Calculated properties

ZnAl(PO4)F2 (Pna21); HSE06 hybrid DFT; mean atomic volume: 10 Å3/atom
silicon dicarbide (SiC2) (P41212); HSE06 hybrid DFT; calculated bandgap energy: 3.2 eV
Ni5As4S2(0001) surface (P-3m1), spin-paired calculation; r2SCAN meta-GGA; surface energy per unit area: 0.1 J/m²
Tb3Pd3Ga8 (Imm2); r2SCAN meta-GGA; bulk modulus K: 101 GPa
Li4GeTeSe3 (Pmn21); r2SCAN+rVV10; magnetic moment per atom: 0.0 μB per atom
LaBi7Fe6(BO3)14 (R-3); r2SCAN+U; calculated bandgap energy: 2.3 eV
Li7TlAg32F40 (P1); HSE06 hybrid DFT; calculated bandgap energy: 1.6 eV
ordered GeTe0.4S1.6 (I-4); r2SCAN meta-GGA; calculated direct band gap: 2.04 eV
Ti6Ga2C3Bi2 (P-3m1); r2SCAN+rVV10; density: 7.10 g/cc; energy above the convex hull of competing phases: 24 meV atom⁻¹; cohesive energy per atom: 5.64 eV per atom; density of states at the Fermi level: 0.40 per eV per atom
NaPd3Si2 (P6/mmm); r2SCAN meta-GGA; mean atomic volume: 17 Å3/atom
Ti(CN2)2 (Pbcn); r2SCAN+rVV10; mean atomic volume: 13 Å3/atom
Co18Ni14IrCu11(0001) surface (R3m); r2SCAN meta-GGA (remark: on the second side of (0001), next to Cu); adsorption energy ΔE_ads of CH4 dissociated into neighboring fragments, calculated with r2SCAN: 0.68 eV
Ga3SeS2 (Cmcm); HSE06 hybrid DFT; calculated bandgap energy: 2.8 eV
scandium(III) telluride (Sc2Te3) (R-3m); r2SCAN+rVV10; mean atomic volume: 30 Å3/atom; vs expt.: Sc2Te3 (Fddd): volume = 29.41 Å³/atom (298 K, diffraction)
LaCl2F (I4/m); r2SCAN+rVV10; magnetic moment per atom: 0.0 μB per atom
Cu2Ga (R3m); DFT (PBEsol); mean atomic volume: 13 Å3/atom
Ba3SrO4 (Pm-3m); HSE06 hybrid DFT; magnetic moment per atom: 0.0 μB per atom
Ni2Pt7Zn7Ga2(331) surface (Cmmm), spin-paired calculation; r2SCAN meta-GGA; surface energy per unit area: 1.4 J/m²
lacunar spinel GaV4S8 (F-43m); r2SCAN meta-GGA; calculated bandgap energy: 0.0 eV; vs expt.: band gap = 0.26 eV (cubic lacunar spinel, single crystal, 300 K, infrared reflectivity)
Ta2FeGe6 (Immm); r2SCAN meta-GGA; shear modulus of elasticity: 105 GPa; modulus of elasticity in tension: 251 GPa
ZnGa(PO4)F2 (Pna21); HSE06 hybrid DFT; magnetic moment per atom: 0.0 μB per atom
Pb2ZnSi2O7 (P-421m); r2SCAN meta-GGA; density: 6.31 g/cc; energy above the convex hull of competing phases: 1 meV atom⁻¹; cohesive energy per atom: 5.28 eV per atom
Mo16Ga5Al7B16 (Cmm2), (001) surface; BEEF-vdW, on RPBE's structures; E_ads of CO (BEEF-vdW): -0.35 eV
AlSCl (P-3m1); HSE06 hybrid DFT; calculated direct band gap: 4.85 eV
MnNiAl2 (I4/mmm); r2SCAN meta-GGA; E_form: -0.4 eV per atom
LiIn2GaSb2Te2 (P-4m2), (001) surface; r2SCAN+rVV10; surface energy per unit area: 0.4 J/m²
two-layer pseudowollastonite (calcium metasilicate); SCAN; E_form: -3.3 eV per atom; vs expt.: formation enthalpy = -377.4 kcal/mol (α (pseudowollastonite), 298 K)
Ag5Ga4Te9(100) surface (C2), slab: large; r2SCAN meta-GGA; COOH adsorption energy (r2SCAN): -0.42 eV; HCOO adsorption energy (r2SCAN): -0.94 eV; E_ads(COOH) − E_ads(HCOO) (r2SCAN): 0.52 eV
Hf15OsO32 (P1); r2SCAN meta-GGA; density: 10.20 g/cc; energy above the convex hull of competing phases: 38 meV atom⁻¹; cohesive energy per atom: 7.64 eV per atom
AgNiVO4 (Pnma); r2SCAN+rVV10; mean atomic volume: 11 Å3/atom
copper(I) selenide (Cu2Se) (P43212), (001) surface; r2SCAN meta-GGA (remark: perhaps lowered by a distortion); surface energy per unit area: 0.4 J/m²
Cu2MgSiTe4(101) surface (I-42m); r2SCAN+rVV10; surface energy per unit area: 0.5 J/m²